HSE06@PBE gives In2GaAl2P5 (Cm) a calculated direct band gap of 2.214 eV.
DFT-PBEsol gives GeSi9 (I-4) a transverse elastic wave velocity in the polycrystal of 4.781 km/s and a Debye temperature from elastic constants of 577.8 K.
GFN1-xTB (tight binding) predicts that ZrSe2 (P42/nmc) has a volume of 24 Å³ per atom.
DFT-PBEsol gives rock-salt TiN (Fm-3m) (+2% biaxial strain in the (001) plane) (remark: without LO-TO splitting) a highest optical phonon frequency at Γ of 553 cm^-1.
DFT-PBEsol gives LaAl4 (I4/mmm) a minimum optical phonon frequency ω_min at the Γ point (imaginary modes negative) of 117.0 cm^-1.
DFT-r2SCAN predicts that CrMnO4 (Cmmm) has an electronic density of states near the Fermi level (within about 0.2 eV) of 0.204 states/eV per atom, a spin polarization near the Fermi level of -98.27 % and a highest spin moment of any atom of 2.620 μ_B.
PET-OMAD-S (machine-learned potential) predicts that SnSi4C5 (P3m1) has a GH of 140.8 GPa, a polycrystalline Young's modulus (Hill) of 339.5 GPa, a stiffness matrix element C11 of 398.2 GPa, a stiffness matrix element C12 of 102.0 GPa, a stiffness matrix element C13 of 65.80 GPa and a stiffness matrix element C33 of 466.5 GPa.
DFT-PBEsol gives CdZn2SSe2 (P3m1) (at 0.5 GPa) (remark: doubtful) a static k value of 10.
PET-OMat-S (machine-learned potential) predicts that Ti2Nb3MoN6 (Cm) has a minimum optical phonon frequency ω_min at the Γ point (imaginary modes negative) of -84.61 cm^-1.
PBEsol+U predicts that Cu2Sc3GaO8 (R-3m) (+3% biaxial strain in the (11-20) plane) has a magnetic moment per atom of 0.1 μB/atom.
DFT-PBEsol gives Cd7S5Se2 (I-4m2) (+2.25% shear strain between [001] and [110]) an average electron effective mass of 0.09 mₑ.
DFT-PBE predicts that ZrSiO4 (F-43m) has an average electron effective mass of 0.67 mₑ.
MACE-MPA-0 (machine-learned potential) predicts that rutile-type FeF2 (remark: not the ground state) has a volume of 13 Å³ per atom. Measurements on FeF2 (P42/mnm) find a volume of 12.16 Å³/atom (diffraction).
DFT-PBEsol gives Pd3CuSn2 (Immm) (remark: doubtful: it relaxed to a cell whose proportions differ from the given one's by over 8%) a volume of 17 Å³ per atom.
SevenNet-l3i5 (machine-learned potential) gives PdNiSi (P3m1) (+1% uniaxial strain along [1-100]) a volume of 13 Å³ per atom.
HSE06@PBE predicts that K2SnGeCl6 (Pm) (+1.5% biaxial strain in the (100) plane) has a calculated electronic band gap of 3.8 eV.
GW (G₀W₀@PBE) gives Y2O3 (R-3c) a calculated electronic band gap of 5.9 eV. Experiment gives Y2O3 (Ia-3) a band gap of 5.6 eV (approximate).
DFT (LDA) gives InBr (Cmcm) a minimum optical phonon frequency ω_min at the Γ point (imaginary modes negative) of 24.60 cm^-1.
DFT (LDA) gives MnB4 (Immm) (spins alternating (001) planes) a crystallographic density Dx of 4.646 g/cm^3 and a nearest-neighbor distance averaged over all atoms of 1.758 angstrom. Experimentally, MnB4 (C2/m) has a density of 4.45 g/cm³ (X-ray density).
DFT-PBE predicts that PtZnAl (F-43m) has an electronic density of states near the Fermi level (within about 0.2 eV) of 0.404 states/eV per atom and an avg. Fermi velocity vF of 9.590 10⁵ m/s.
DFT-PBE predicts that La2Y2Si3 (P-6m2) (at 3 GPa) has a volume of 30 Å³ per atom.
DFT (LDA) gives GeC (R-3m) (at 3 GPa) a volume of 14 Å³ per atom.
DFT (LDA) gives CdZn6O7 (C2/m) a calculated direct band gap of 1.167 eV.
DFT-r2SCAN gives Mg5Zn2S7 (Immm) an average electron effective mass of 0.48 mₑ.